Computed values

monoclinic HfNi₂Te₃ [#12]
functional: MACE-MPA-0 (machine-learned potential)
cell volume per atom: 23.3 Å3/atom

monoclinic CaC₂N₂S₂ [#15]
functional: GGA-PBEsol
cell volume per atom: 16.7 Å3/atom
expt.: volume = 17.37 Å³/atom (diffraction)

trigonal Zr₃Ta₂AlC₂ [#156]
functional: SevenNet-0 (machine-learned potential)
cell volume per atom: 17.0 Å3/atom

tetragonal K₂TlFeO₄ [#82]
functional: N12
remark: not the ground state
cell volume per atom: 17.5 Å3/atom

La4AgAl [P4/mmm]
functional: GGA-PBEsol
cell volume per atom: 28.3 Å3/atom

Ta3VPt4 [Fmm2]
functional: SevenNet-0 (machine-learned potential)
cell volume per atom: 16.2 Å3/atom

monoclinic Ba₂CaLaTe₄ [#10]
functional: GGA-PBEsol
cell volume per atom: 36.2 Å3/atom

orthorhombic CoNi₃Cu₃ [#44]
functional: PET-OMat-S (machine-learned potential)
cell volume per atom: 11.2 Å3/atom

tetragonal Zr₈Ga₃Co [#89]
functional: MACE-MPA-0 (machine-learned potential)
cell volume per atom: 19.9 Å3/atom

orthorhombic PtS₂ [#58]
functional: r²SCAN
cell volume per atom: 18.0 Å3/atom
expt.: PtS2 (P-3m1): volume = 18.26 Å³/atom (diffraction)

cubic Np₄S₃O [#221]
functional: r²SCAN
cell volume per atom: 20.6 Å3/atom

Ba2PdPtS12 [P-1]
functional: HSE
cell volume per atom: 30.1 Å3/atom